Computed values

Compound	Symmetry	System	Method	Calculated band gap [eV]	measured
MoReS2Se2	P21/m	sheet, 2 layers	PBE+D3(BJ)	0.00	-
ordered In0.5Ga0.5P(11-20) surface	#166	slab thickness = 5.6 Å	r2SCAN	0.00	bulk In0.5Ga0.5P (alloy, F-43m): band gap 1.9 eV (298 K, direct, disordered, lattice-matched to GaAs, spectroscopic ellipsometry)
GaScAl2O6	R3	-	PBE0	6.97	-
PbO	#31	ultrathin sheet, 3 ML	GLLB-SC	3.61	bulk PbO (phase not stated): band gap 2.0 eV
ordered Mg0.8Zn0.2O(100) surface	#12	slab thickness = 17.2 Å	PBEsol	0.28	-
Tl3TaSe4	I-43m	-	HSE06@PBE	2.68	-
ordered Sn0.5Ge0.5Te	#8	-	HSE06	0.49	-
RbNaLi2O2	Pmn21	(100) surface, 6.9 Å film	PBE	1.43	-
Li2TaNbO6	R-3	(11-20) surface, 10.3 Å film	HSE06@PBE	5.06	-
AlBN2	P3m1	(11-20) surface, 8.6 Å film	HSEsol	3.94	-
BaSeS(010) surface	#9	slab thickness = 9.6 Å	PBEsol	1.35	-
α-MoO3	Pnma	sheet, 2 layers	PBE0@PBE	3.95	bulk MoO3 (orthorhombic alpha-MoO3, Pnma): band gap 3.2 eV